Computed values

* MoPt3 (Pmmm, No. 47): DFT (PBEsol) mean atomic volume 14.9 Å³/atom
* PtTeY2 (R3m, No. 160): HSE12 electronic density of states near the Fermi level (within about 0.2 eV) 0.220 states/eV per atom, mean carrier speed at the Fermi energy 5.189 10⁵ m/s
* Ca3F2N2Sr (R-3m, No. 166): PET-MAD-S 1.6 (machine-learned potential) B0 68 GPa
* Ga3Hf2Nb3Ti3Zr (Cmm2, No. 35): PET-OMAD-S (machine-learned potential) mean atomic volume 17.5 Å³/atom
* NiS2 (nickel disulfide) (Pnnm, No. 58), in the NiSe2 lattice: PET-OMat-S (machine-learned potential) (remark: without LO-TO splitting) maximum zone-center phonon frequency (no LO-TO splitting) 378 1/cm; vs measured: unstrained NiS2 (Pa-3): highest zone-centre phonon 490 cm⁻¹ (Raman)
* MgCdZn2 (Cmmm): DFT (PBEsol) polycrystalline longitudinal elastic wave velocity vl 3.613 km/s, aggregate shear-wave velocity VS 1.618 km/s, θD^el 209.1 K
* D03 Fe3Ga (Fm-3m), +6.75% shear strain between [001] and [110]: r2SCAN meta-GGA electronic density of states near the Fermi level (within about 0.2 eV) 0.687 states/eV per atom, mean carrier speed at the Fermi energy 3.620 10⁵ m/s, spin polarization ratio near the Fermi energy -51.57 %, maximum spin magnetic moment on a single atom 2.685 μ_B, strain energy per atom 11.46 meV/atom, τ 6.059 GPa; vs measured: unstrained Fe3Ga (Fm-3m): ordered moment 1.5 μB (for Fe, 298 K, site A)
* cubic perovskite strontium metasilicate, -2.4% [110] uniaxial strain, lateral dimensions fixed: DFT-LDA strain energy per atom 9.185 meV/atom, σ_uniaxial (tensile > 0) -13.14 GPa